{"formula": "Cs2AuMnBr6", "sg": "I4/mmm", "case": "(1 0 0) facet, thickness t = 7.7 Å", "xc": "PBEsol+DMFT", "largest lasting moment of a d shell in the paramagnet [μB]": 4.263, "largest instantaneous moment of a d shell [μB]": 4.346}
{"formula": "Pt4AgCu5", "sg": "P4/mmm", "case": "(101) surface, 5.4 Å film", "xc": "optPBE-vdW", "work function [eV]": 5.07}
{"formula": "CaAu2Ge2", "sg": "I4/mmm", "case": "Sb dopant on a Ge site, substitution level 1/10", "xc": "r2SCAN+SOC", "density of states within about 0.4 eV of the Fermi level [states/eV per atom]": 0.285}
{"formula": "matlockite-type BaFBr", "sg": "P4/nmm", "case": "Cl dopant on a Br site, substitution level 1/8", "xc": "HSE06@PBE", "calculated widest gap near the Fermi level [eV]": 6.131, "calculated gap between filled and empty levels [eV]": 6.131, "expt.": "undoped BaFBr (P4/nmm): band gap 8.3 eV (excitation spectrum threshold)"}
{"formula": "PbCdBr2I2", "sg": "C2/m", "case": "neutral Pb vacancy, 36-atom cell", "xc": "HLE16", "net spin moment of the cell [μB]": 1.996, "largest spin moment on one atom [μB]": 0.128}
{"formula": "Cd6SeTe5", "sg": "P1", "case": "neutral O in an interstitial position, 24-atom simulation cell", "xc": "HSE06", "calculated widest gap near the Fermi level [eV]": 1.520, "calculated gap between filled and empty levels [eV]": 1.520}
{"formula": "BiSb3SeTe5", "sg": "Cm", "case": "sheet, 1 layer", "xc": "rev-vdW-DF2", "formation energy [eV/atom]": -0.10}
{"formula": "BeSiP2", "sg": "Pmn21", "xc": "HSE06", "mean electron effective mass [m_e]": 0.33}
{"formula": "Mg2InSbN4", "sg": "Pmn21", "case": "Ge dopant on a Sb site, substitution level 1/4", "xc": "r2SCAN+D3(BJ)", "net spin moment of the cell [μB]": 0.967, "largest spin moment on one atom [μB]": 0.286}
{"formula": "RhGa3", "sg": "P42/mnm", "xc": "r²SCAN", "formation energy [eV/atom]": -0.43, "expt.": "formation enthalpy -179.6 kJ/mol (powder, high-temperature direct synthesis calorimetry)"}
{"formula": "CuSnSb2", "sg": "I-42d", "case": "(110) surface, 10.9 Å film", "xc": "HSE06", "work function [eV]": 4.75}
{"formula": "ordered InAs0.4Sb0.6", "sg": "Cm", "xc": "HSE06", "calculated gap between filled and empty levels [eV]": 0.170}
{"formula": "cubic ReO3", "sg": "Pm-3m", "xc": "PBEsol+U", "density of states within about 0.4 eV of the Fermi level [states/eV per atom]": 0.233}
{"formula": "TiCuGeSi", "sg": "P4/nmm", "case": "(100) surface, 5.4 Å film", "xc": "r²SCAN", "density of states within about 0.2 eV of the Fermi level [states/eV per atom]": 0.602}
{"formula": "ordered Mg0.5Zn1.5LaAl2", "sg": "P-4m2", "case": "neutral Zn vacancy defect (4-fold site), 30-atom simulation cell", "xc": "PBEsol+D3(BJ)", "density of states within about 0.4 eV of the Fermi level [states/eV per atom]": 0.432}
{"formula": "ordered NbAs0.5P0.5", "sg": "Cm", "xc": "PET-MAD-S 1.6 (machine-learned potential)", "formation energy [eV/atom]": -0.94}
{"formula": "CaZnAsCl", "sg": "R-3m", "case": "2D slab, 1-layer-thick film", "xc": "HSEsol", "electron affinity [eV]": 3.54}
{"formula": "AuIn3", "sg": "Pmmn", "xc": "PET-OMat-S (machine-learned potential)", "remark": "doubtful: it relaxed to a cell whose proportions differ from the given one's by over 8%", "shear modulus (Hill average) [GPa]": 7.42, "Young's modulus (Hill average) [GPa]": 20.89, "Poisson's ratio (Hill average)": 0.408, "longitudinal speed of sound in a polycrystal [km/s]": 2.307, "transverse speed of sound in a polycrystal [km/s]": 0.909, "elastic Debye temperature [K]": 104.8}
{"formula": "ordered In0.25Ga0.75Se0.875S0.125", "sg": "Cm", "case": "2D slab, 1-layer-thick film", "xc": "HSE06+D3", "calculated smallest direct gap [eV]": 2.723}
{"formula": "Zr3Ti3NbN7", "sg": "Cm", "case": "O dopant on a N site (site 1 of 7), substitution level 1/21", "xc": "BEEF-vdW", "density of states within about 0.4 eV of the Fermi level [states/eV per atom]": 0.408}
{"formula": "Ti8N4O", "sg": "P-4m2", "case": "C substituting for N (site 2 of 3), 1 in 8", "xc": "HSE12s", "density of states within about 0.4 eV of the Fermi level [states/eV per atom]": 0.433}
{"formula": "NbFeB4", "sg": "P6/mmm", "case": "neutral Fe vacancy, 24-atom cell, from the pure elements", "xc": "MS0", "remark": "doubtful: it includes the strain energy of another functional's geometry", "formation energy [eV]": -0.64}
{"formula": "NiRhF6", "sg": "P312", "case": "(11-20) surface, 9.5 Å film", "xc": "r²SCAN", "remark": "doubtful: it includes the strain energy of another functional's geometry", "surface energy [J/m2]": 1.18}
{"formula": "CaRuGa2", "sg": "R-3m", "case": "(11-20) facet, thickness t = 4.2 Å", "xc": "r²SCAN", "density of states within about 0.2 eV of the Fermi level [states/eV per atom]": 0.645}